Calculated properties

## monoclinic Pb6SSe5 [C2/m]
PBEsol results
computed band gap: 0.17 eV

## monoclinic Ge2S3Se [Pm], biaxially strained by -2% in the (100) plane
rVV10 results
computed band gap: 0.00 eV

## monoclinic Sr5CaAg4Zn2 [C2/m]
LDA results
computed band gap: 0.00 eV

## orthorhombic TiMo3 [Immm]
HSE06 results
computed band gap: 0.00 eV

## monoclinic ZnGaAlS2O2 [C2], biaxially strained by -2% in the (001) plane
r2SCAN results
computed band gap: 1.90 eV

## monoclinic KTl2TaO4 [Cm], biaxially strained by -0.5% in the (001) plane
DD-RSH-CAM results
computed band gap: 4.72 eV

## monoclinic MgSnN2 [Cm]
r2SCAN0 results
computed band gap: 2.61 eV
experiment: MgSnN2 (alloy, Fm-3m): band gap 2.3 eV

## trigonal Na6OPo2 [P-3m1]
r2SCAN results
computed band gap: 1.27 eV

## tetragonal LaAgSi [I41md], +2.4% (001) biaxial strain, out-of-plane dimension fixed
HSE06 results
computed band gap: 0.00 eV

## HfTiGe2O8 [I-4], at 2 GPa
HSE06 results
computed band gap: 4.35 eV

## tetragonal MnZn3Te4 [P-42m], biaxially strained by -1.6% in the (110) plane
revM11 results
computed band gap: 6.50 eV

## rhombohedral Rb2BrI [R-3m]
HSE06 results
computed band gap: 4.76 eV